DFT results

According to DFT-r2SCAN, PdMoZr2 (space group #123) (in the Ti2MoPd lattice) has a mean nearest-neighbor separation of 2.717 Å and an average nearest-neighbor distance at the 14-coordinate Zr site of 2.909 Å. At the DFT-r2SCAN level, RbHS (space group Cmcm) (+2% biaxial strain in the (001) plane, other dimensions held) shows a mean nearest-neighbor separation of 2.016 Å, a distance from sulfur to the closest atom in its first coordination shell of 1.347 Å and a longest S–neighbour distance in the first coordination sphere of 1.347 Å. At the DFT-HSE06 level, ZnCd2BeS4 (space group #160) (-2.4% [11-20] uniaxial strain) shows a computed band gap of 2.5 eV. At the DFT-r2SCAN level, WZr2Si6 (space group #21) shows a DOS near EF (about ±0.2 eV) of 0.224 states/eV per atom. At the DFT-r2SCAN level, CdCu4Sc (space group #216) ((110) in-plane biaxial strain of +2.4%) shows a DOS near EF (about ±0.2 eV) of 0.477 states/eV per atom, a strain energy Es of 11.54 meV atom⁻¹ and an average in-plane stress (tensile positive) of 5.129 GPa. At the DFT-PBEsol level, ordered CdS0.875Se0.125 (space group #156) shows a ΔEf of -0.6 eV per atom. At the DFT-HSE06 level, K5H3F2 (space group #12) shows an electron effective mass of 0.94 m₀. According to DFT (LDA), HgZnSe2 (space group Pmn21) (remark: doubtful: it includes the strain energy of another functional's geometry) has a ΔEf of -0.4 eV per atom. According to DFT-r2SCAN, ordered ZnS0.25Se0.75 (space group #121) has an average volume per atom of 22 Å³/atom. According to DFT-PBEsol, ordered Mg0.25Hg0.75S0.25Se0.5Te0.25 (space group #8) ((100) in-plane biaxial strain of +1.2%) has a lowest zone-centre optic mode frequency (negative when imaginary) of 24.36 1/cm. According to MACE-MPA-0 (machine-learned potential), NiAgTe (space group P4/nmm) has an arithmetic mean of the Voigt and Reuss shear moduli of 10.12 GPa, an aggregate Young's modulus Y (VRH) of 28.83 GPa, an elastic constant C11 of 95.33 GPa, an elastic constant C12 of 42.37 GPa, an elastic constant C13 of 45.83 GPa and an elastic constant C33 of 109.3 GPa. According to RPA@r²SCAN, Sc2AlGa (space group Fm-3m) has a ΔEf of -0.5 eV per atom. According to DFT-r2SCAN, Zr3In (space group Pm-3n) has a DOS near EF (about ±0.2 eV) of 1.056 states/eV per atom. According to DFT-r2SCAN, PtRu (space group #123) (+2.25% shear deformation between [100] and [001]) has a lowest zone-centre optic mode frequency (negative when imaginary) of 153.2 1/cm. At the DFT-PBEsol level, KCN (space group Pmmn) shows a lowest zone-centre optic mode frequency (negative when imaginary) of 55.40 1/cm, a ⟨ε∞⟩ of 2.114 and an isotropically averaged refractive index n(λ → ∞) of 1.454. When KCN (Fm-3m) is measured, the refractive index is 1.41 (single crystal, at 589 nm, 298 K). According to DFT-HSE06, vanadium aluminum carbide (V2AlC) (space group #166) (remark: doubtful: it includes the strain energy of another functional's geometry) has a ΔE relative to P63/mmc of 109.6 meV atom⁻¹. According to DFT-PBEsol, ZnTiB (space group #164) has a DOS near EF (about ±0.2 eV) of 0.335 states/eV per atom, an arithmetic mean of the Voigt and Reuss shear moduli of 66.06 GPa, an aggregate Young's modulus Y (VRH) of 170.4 GPa, an elastic constant C11 of 319.5 GPa, an elastic constant C12 of 53.83 GPa and an elastic constant C13 of 69.51 GPa. At the DFT-PBEsol level, BiAgCu (space group #186) shows a DOS near EF (about ±0.2 eV) of 0.415 states/eV per atom. According to r²SCAN+D3(BJ), ordered Mg0.5Cd0.5S0.25Te0.75 (space group #8) has a ⟨ε∞⟩ of 5.768 and an isotropically averaged refractive index n(λ → ∞) of 2.402. At the DFT-HSE06 level, Ga3BAsSb2P (space group #6) (remark: doubtful) shows a computed Eg (direct) of 0.422 eV. According to MACE-MPA-0 (machine-learned potential), CuLi4KO2Se (space group #123) has an average volume per atom of 17 Å³/atom. At the r²SCAN+SOC level, nickel monoaluminide (NiAl) (space group #198) shows an average volume per atom of 12 Å³/atom. In the lab, NiAl (Pm-3m) shows a volume of 11.96 Å³/atom (diffraction). At the DFT-r2SCAN level, ordered ScZr0.75Ti0.25In (space group #12) shows a net magnetic moment μ of 0.6 Bohr magnetons per atom. According to EAM (force field), L12 zirconium trialuminide (at a pressure of 6 GPa) (remark: without LO-TO splitting) has a highest Γ-point phonon frequency of 300 1/cm.